Simulation summary

B2 NiAl in Pm-3m, -0.8% biaxial strain in the (111) plane; DFT (PBEsol); lowest optical-branch frequency at the BZ center (negative for an imaginary mode): 298.9 cm-1
CaAu2Se4 in I41/a; MACE-MPA-0 (machine-learned potential); lowest optical-branch frequency at the BZ center (negative for an imaginary mode): 45.51 cm-1
α-quartz beryllium fluoride; DFT (PBEsol); lowest optical-branch frequency at the BZ center (negative for an imaginary mode): 87.02 cm-1; average electronic part of the relative permittivity: 1.832; polarization-averaged long-wavelength refractive index: 1.354; birefringence (n_e − n_o): 0.003; vs expt.: BeF2 (amorphous, glass): refractive index 1.27 (at 589 nm)
ordered W0.5Mo0.5S2, 2D form, -1% in-plane biaxial strain; MACE-MPA-0+D3(BJ) (machine-learned potential); lowest optical-branch frequency at the BZ center (negative for an imaginary mode): 136.3 cm-1
AlFeO3 in R32, external pressure of 6 GPa; PET-OMat-S (machine-learned potential); lowest optical-branch frequency at the BZ center (negative for an imaginary mode): 203.2 cm-1
2H-tungsten diselenide, under biaxial strain of -3.6% in the (0001) plane, other dimensions fixed; optB88-vdW; lowest optical-branch frequency at the BZ center (negative for an imaginary mode): 24.16 cm-1
lithium metasilicate in Cmc21, ε_biax = -0.8% in the (100) plane; DFT-LDA; lowest optical-branch frequency at the BZ center (negative for an imaginary mode): 209.6 cm-1; average electronic part of the relative permittivity: 2.749; polarization-averaged long-wavelength refractive index: 1.658; vs expt.: unstrained Li2SiO3 (Cmc21): refractive index 1.611 (at 589 nm, greatest principal value, quoted from Merwin in Kracek)
sobolevskite (PdBi) in P63/mmc, on the lattice of PdTe; DFT (PBEsol); lowest optical-branch frequency at the BZ center (negative for an imaginary mode): 103.6 cm-1